Within GGA-PBEsol, ordered TaAs<sub>0.25</sub>P<sub>0.75</sub> (space group No. 8) is found to have a ΔH<sub>f</sub> of -0.92 eV/atom. Within GGA-PBEsol, Cd3S2Te (space group R3m) (remark: without LO-TO splitting) is found to have a highest phonon wavenumber at q = 0 (without LO–TO splitting) of 285 cm^-1. Mg4YSc3Ir2 (space group Amm2) (-0.75% biaxial strain in the (010) plane) was studied in GGA-PBEsol, where its energy difference ΔE with respect to the unstrained lattice equals 0.610 meV atom⁻¹ and its mean in-plane stress σ<sub>∥</sub> (positive = tensile) equals -0.585 GPa. Within GGA-PBEsol, Na<sub>3</sub>TaS<sub>2</sub>Se<sub>2</sub> (space group No. 42) is found to have a bulk modulus B<sub>0</sub> of 23 GPa. FrKI<sub>2</sub> (space group No. 166) was studied in r²SCAN, where its ΔH<sub>f</sub> equals -1.82 eV/atom. titanium nickel tin (TiNiSn) (space group No. 194) was studied in r²SCAN, where its theoretical density equals 7.921 g cm⁻³, its mean nearest-neighbor separation equals 2.633 Å, its lattice parameter a equals 4.386 Å, its lattice constant c equals 5.671 Å and its average Ti-site bond length (14 nearest neighbors) equals 2.892 Å. When TiNiSn (AgAsMg type, F-43m) is measured, the density is 7.14 g/cm³ (powder, X-ray density). SnTe (space group R-3m) (+1.5% biaxial strain in the (0001) plane) was studied in rVV10, where its lowest Γ-point phonon frequency excluding acoustic modes (imaginary reported as negative) equals 43.86 cm^-1. Pt<sub>2</sub>B (space group No. 194) (under +2.25% shear between [0001] and [11-20]) was studied in r²SCAN, where its mean density of states in a window of roughly ±0.2 eV centred on E<sub>F</sub> equals 0.542 states/eV per atom, its energy difference ΔE with respect to the unstrained lattice equals -0.647 meV atom⁻¹ and its shearing stress (τ) equals -0.457 GPa. CaBi<sub>2</sub>TiO<sub>6</sub> (space group No. 146) (at 6 gigapascals) was studied in AM05, where its volume per atom equals 13.2 A^3/atom. Within HSE06, RbAuS<sub>2</sub> (space group No. 47) (with the lattice vectors of KAuS<sub>2</sub>) is found to have a calculated minimum direct band gap of 1.926 eV. Within r²SCAN, Sr<sub>2</sub>Sc<sub>2</sub>InGa (space group No. 74) is found to have a maximum phonon frequency at Γ (simulation cell) of 238.5 cm^-1, a mixing energy relative to SrScIn and SrScGa in the P4/nmm structure of 6.118 meV atom⁻¹ and a mean density of states in a window of roughly ±0.4 eV centred on E<sub>F</sub> of 0.559 states/eV per atom. Ag2SiS3 (space group Cc) was studied in PBEsol+D3, where its ΔH<sub>f</sub> equals -0.44 eV/atom. CdGePSb (space group No. 24) (with the lattice vectors of CdGePAs) was studied in GGA-PBEsol, where its calculated band-gap energy equals 0.25 eV. Within GGA-PBEsol, orthorhombic barium indate (under biaxial strain of +1% in the (001) plane) is found to have a volume per atom of 17.0 A^3/atom. When unstrained Ba2In2O5 (Ima2) is measured, the volume is 16.97 Å³/atom (diffraction). Within HSE06, Ag4Cd2InGa (space group Cmmm) is found to have a ΔH<sub>f</sub> of -0.03 eV/atom. Within LDA, LiHfIrSn (space group No. 216) is found to have a second-order elastic constant C<sub>44</sub> of 122.0 GPa, a Voigt-Reuss-Hill Poisson ratio ν<sub>VRH</sub> of 0.288, a longitudinal wave velocity of the polycrystalline aggregate of 4.792 km s⁻¹, a shear sound speed (polycrystalline) of 2.616 km s⁻¹ and a Debye temperature from elastic constants of 345.1 K. Within LDA+U, Sr<sub>2</sub>MnZnO<sub>2</sub>Te<sub>2</sub> (space group No. 8) is found to have a highest spin magnetic moment among all atomic sites of 4.419 μ_B. Within HSE06, In<sub>2</sub>Al<sub>2</sub>N<sub>3</sub>P (space group No. 8) is found to have a calculated band-gap energy of 0.58 eV. Within LDA, TlCu<sub>3</sub>SeS (space group No. 12) is found to have a calculated band-gap energy of 0.16 eV. Within PBEsol+DMFT, cubic Laves phase ZrCo<sub>2</sub> is found to have a largest local d moment surviving at long times in the paramagnet of 0.222 μ_B, a largest unscreened (instantaneous) d-shell local moment of 1.479 μ_B and a quasiparticle mass enhancement 1/Z of 1.411. scandium(III) selenide (Sc<sub>2</sub>Se<sub>3</sub>) (space group No. 15) was studied in PET-MAD-S 1.6 (machine-learned potential), where its volume per atom equals 24.2 A^3/atom. Within AM05, CrB-type niobium monoboride (+1.6% (001) biaxial strain, out-of-plane dimension fixed) is found to have a mean density of states in a window of roughly ±0.2 eV centred on E<sub>F</sub> of 0.248 states/eV per atom, a ⟨v<sub>F</sub>⟩ of 5.825 10⁵ m/s, an energy difference ΔE with respect to the unstrained lattice of 11.38 meV atom⁻¹ and a mean in-plane stress σ<sub>∥</sub> (positive = tensile) of 10.04 GPa. Sr3Al2As4 (space group C2/c) (at 1.5 GPa) was studied in GGA-PBEsol, where its lowest Γ-point phonon frequency excluding acoustic modes (imaginary reported as negative) equals 56.81 cm^-1. VWAgPt (space group Pmmm) was studied in PBEsol+DMFT, where its largest local d moment surviving at long times in the paramagnet equals 0.405 μ_B, its largest unscreened (instantaneous) d-shell local moment equals 1.913 μ_B and its quasiparticle mass enhancement 1/Z equals 1.205. Within PET-OMat-S (machine-learned potential), MoAu<sub>5</sub> (space group No. 12) is found to have a maximum phonon frequency at Γ (simulation cell) of 170.8 cm^-1. Within r²SCAN, MgCd<sub>2</sub>S<sub>3</sub> (space group No. 119) (under uniaxial strain of +0.5% in the [001] direction) is found to have a calculated band-gap energy of 2.19 eV. Within GGA-PBEsol, ZnSc<sub>2</sub>O (space group No. 160) is found to have a product of resistivity and electron mean free path, averaged over directions of 14.17 10⁻¹⁶ Ω m², a basal-plane resistivity scaling figure of merit (ρ<sub>0λ</sub>) of 11.90 10⁻¹⁶ Ω m², a ρ<sub>0</sub> × λ (∥ c) of 22.94 10⁻¹⁶ Ω m², a Voigt-Reuss-Hill Poisson ratio ν<sub>VRH</sub> of 0.380, a longitudinal wave velocity of the polycrystalline aggregate of 5.424 km s⁻¹ and a shear sound speed (polycrystalline) of 2.389 km s⁻¹. HfPdCuGe<sub>2</sub> (space group No. 119) was studied in SevenNet-l3i5 (machine-learned potential), where its ΔH<sub>f</sub> equals -0.37 eV/atom. Lu<sub>2</sub>AlGaN<sub>4</sub> (space group No. 12) was studied in DD-RSH-CAM, where its calculated band-gap energy equals 2.56 eV. Ru<sub>2</sub>Al (space group No. 164) (with the lattice vectors of Cu<sub>2</sub>Al) was studied in HSE06, where its mean density of states in a window of roughly ±0.2 eV centred on E<sub>F</sub> equals 0.113 states/eV per atom, its DOS spin polarization near E<sub>F</sub> equals -14.91 % and its highest spin magnetic moment among all atomic sites equals 1.562 μ_B. disilicon dinitride oxide (Si<sub>2</sub>N<sub>2</sub>O) (space group No. 36) (-1.5% strain along the [001] axis, no transverse cell relaxation) was studied in rev-vdW-DF2, where its calculated minimum direct band gap equals 5.062 eV. ordered Sr0.5Ca0.5PbTe0.5Se0.5S (space group Pm) was studied in HSE06, where its calculated band-gap energy equals 2.17 eV.